First-principles data

trigonal As₃In₄Sb (P3m1, No. 156) / PBE / V/N: 31.3 Å³ per atom
cubic barium titanium oxide (Pm3̄m, No. 221) / r2SCAN / average electronic part of the relative permittivity: 6.049 / polarization-averaged long-wavelength refractive index: 2.459 / Δn (n_e − n_o): 0.000 [lab value: refractive index 2.4 (cubic perovskite, single crystal); BaTiO3 (P4mm): electronic permittivity 5.8 (from n squared), size of the birefringence 0.097 (single crystal, at 450 nm)]
orthorhombic AlGaMgO₄ (Imma, No. 74) / PBEsol / lattice constant a: 5.780 Å / lattice constant b: 5.858 Å / unit cell dimension c: 8.255 Å
HfZr2TiO8 (I-4), Y substituting for Zr (4-fold site), 1 in 8 / PBEsol / lattice constant a: 5.036 Å / unit cell dimension c: 10.37 Å / average distance from the impurity site to the 4 nearest atoms: 2.217 Å / relative change in mean atomic volume: 1.072 %
orthorhombic gold(I) sulfate (Fddd, No. 70), freestanding sheet, 1 layer / PBE+D3(BJ) / energy of cleavage: 0.31 J m⁻²
molybdenum, (110) facet, 11.2 Å film / PBE / mean nearest-neighbour distance: 2.661 Å / slab thickness d between the centres of the outermost atoms: 8.734 Å / shortest nearest-neighbor distance: 2.642 Å
cubic GeSi₇ (P4̄3m, No. 215) / GFN1-xTB (tight binding) / V/N: 22.3 Å³ per atom
tetragonal hafnium silicon telluride (P4/nmm, No. 129) / r2SCAN+D3(BJ) / lattice constant a: 3.639 Å / unit cell dimension c: 9.895 Å [lab value: a = 3.67, c = 9.73 Å (diffraction)]
tetragonal AsCaFe₂P (I4mm, No. 107), (100) facet, 7.8 Å film / PBE (remark: doubtful) / work function: 4.16 eV
trigonal As₂GaIn₂P (P3m1, No. 156), (112̄0) facet, 6.2 Å film / HSE06 / electron affinity (EA): 4.44 eV
Y2Sc2AlN5 (R-3m), neutral Sc vacancy, 30-atom cell, from the pure elements / PBEsol / defect formation energy: 9.90 eV
orthorhombic MnP₂Ru (Pmn2₁, No. 31), (100) facet, 5.9 Å film / PBEsol (remark: doubtful) / surface energy: 2.13 J m⁻²
rhombohedral Al₂AsP (R3m, No. 160), (112̄0) facet, 5.9 Å film / HSE06 / ionization potential: 5.91 eV
orthorhombic S₃SnSr (Pnma, No. 62), (010) facet, 7.7 Å film / LDA (remark: doubtful: it includes the strain energy of another functional's geometry) / surface energy: 0.80 J m⁻²
BaNbMnAs2 (I-4m2), (100) surface, 6.0 Å film / PBE (remark: doubtful) / work function: 3.46 eV
TiSn2S4Se2 (P-3m1), neutral S vacancy (next to 3 Sn), 36-atom cell, from the pure elements / PBE+D3(BJ) / defect formation energy: 1.98 eV